We ran GGA-PBEsol on Ti2SiGeO8 [I-4m2] and found that its static dielectric constant is 30.

When V₂WB₆ [#166] is calculated with PET-OMat-S (machine-learned potential) (remark: without LO-TO splitting), the top zone-centre optical mode is 911 cm-1.

We ran GGA-PBEsol on LiHgBiF₆ [#143] (remark: without LO-TO splitting) and found that its top zone-centre optical mode is 405 cm-1.

We ran DFT-LDA on MgPbSSe [#187] and found that its average volume per atom is 22 Å^3/atom.

When monoclinic hafnium dioxide ([001], [010] shear strain component = +3.38%) is calculated with r²SCAN, the frequency of the lowest Γ-point optical mode (negative values denote imaginary frequencies) is 109.2 cm-1, the mean electronic dielectric constant ε∞ is 4.539 and the long-wavelength index of refraction (isotropic average) is 2.131. Measurements on HfO2 (monoclinic, P21/c) find a refractive index of 2.01 (film, at 550 nm, spectroscopic ellipsometry). Measurements on unstrained HfO2 (phase not stated) find an electronic permittivity of 4 (from refractive index squared).

We ran r2SCAN+D4 on CsRb₅Au₂Br₄ [#12] (remark: without LO-TO splitting) and found that its top zone-centre optical mode is 93 cm-1.

When Na₄SeS₃ [#156] is calculated with HSE, the average volume per atom is 23 Å^3/atom.

When AcCuOTe [#129] (biaxial ε∥ = -1%, (001) plane) is calculated with DD-RSH-CAM, the calculated min. direct gap is 2.694 eV.

We ran HSE on Ga₂O₃ (gallia) [#60] (uniaxial strain ∥ [001]: -2%) and found that its calculated min. direct gap is 4.480 eV, its strain energy is 3.641 meV per atom and its uniaxial stress σ (positive in tension) is -6.309 GPa. In experiments on unstrained Ga2O3 (β, C2/m), the smallest direct gap is 4.9 eV (ARPES).

We ran DFT-LDA on GaTaO₄ (gallium orthotantalate) [#65] (uniaxial [010] strain of +3%, laterally clamped) and found that its strain energy is 8.252 meV per atom and its uniaxial stress σ (positive in tension) is 7.699 GPa.

When Pd₃Hg [#139] (with the lattice vectors of Pd₃In) is calculated with PET-OMAD-S (machine-learned potential), the frequency of the lowest Γ-point optical mode (negative values denote imaginary frequencies) is 118.2 cm-1.

We ran PET-OMAD-S (machine-learned potential) on Ti₄Pt₄Sn₃Si [#215] and found that its Hill shear modulus is 59.00 GPa, its aggregate Young's modulus Y (VRH) is 156.2 GPa, its highest Gamma-point phonon wavenumber of the calculated cell is 322.0 cm-1, its energy of mixing ΔE_mix (reference states: TiPtSn and TiPtSi, both in space group F4̄3m) is 10.26 meV per atom, its ν (Hill average) is 0.324 and its isotropic aggregate VP is 4.748 km/s.